Benchmark for CoFeO(PO4) (Pnma)

Volume: calculated: r2SCAN+U 10.97 Å³/atom | expt.: 10.90 Å³/atom (diffraction)